Calculated properties

Q: What does DFT (PBE) give for Fe_Ir in IrCuAl4 (R-3m) (1-in-4 replacement)?
A: The unit cell dimension a is 4.113 angstrom, the lattice parameter c is 20.27 angstrom, the mean dopant–neighbour distance over the 8 closest atoms is 2.449 angstrom and the per-atom volume change ΔV/V0 is -1.289 %.

Task: estimate the DFT (PBEsol) result for 2H-LiNbS2 (P63/mmc).
Answer: unit cell dimension a 3.329 angstrom and lattice parameter c 12.79 angstrom
Measurements on LiNbS2 (P63/mmc) find a = 3.331, c = 12.9 Å (diffraction).

Task: estimate the DFT (r2SCAN) result for Si_B in calcite-type aluminum orthoborate (1-in-8 replacement).
Answer: unit cell dimension a 4.508 angstrom, lattice parameter c 13.83 angstrom, mean dopant–neighbour distance over the 3 closest atoms 1.634 angstrom and per-atom volume change ΔV/V0 2.485 %

Task: estimate the DFT (r2SCAN) result for Bi substituting for Se (site 3 of 3) in a sheet of Sb4Se3Te3 (1 in 6).
Answer: unit cell dimension a 4.179 angstrom, unit cell dimension b 7.228 angstrom, thickness d from the bottommost to the topmost atom 7.310 angstrom, mean dopant–neighbour distance over the 3 closest atoms 3.004 angstrom and relative variation of the area per atom 0.578 %

Task: estimate the DFT (PBEsol) result for Ga_Si (next to 3 Hf, 2 Si and 4 Zr) in ZrHfSi2 (P21/m) (1-in-16 replacement).
Answer: unit cell dimension a 5.253 angstrom, unit cell dimension b 3.763 angstrom, lattice parameter c 6.906 angstrom, mean dopant–neighbour distance over the 9 closest atoms 2.716 angstrom and per-atom volume change ΔV/V0 0.499 %

Q: What does DFT (PBE) give for Fe_Mn in CaMnSi (P4/nmm) (doped with 25% iron)?
A: The unit cell dimension a is 3.916 angstrom, the lattice parameter c is 7.694 angstrom, the mean dopant–neighbour distance over the 4 closest atoms is 2.370 angstrom and the per-atom volume change ΔV/V0 is -1.728 %.

Task: estimate the DFT (PBE) result for InGa2AsSb2 (P3m1).
Answer: unit cell dimension a 4.389 angstrom, lattice parameter c 10.80 angstrom, D_calc 5.277 g/cm³, average nearest-neighbor distance 2.631 angstrom and smallest interatomic separation 2.496 angstrom

Q: What does DFT (r2SCAN) give for Li2CdPd (Fm-3m)?
A: The unit cell dimension a is 6.202 angstrom.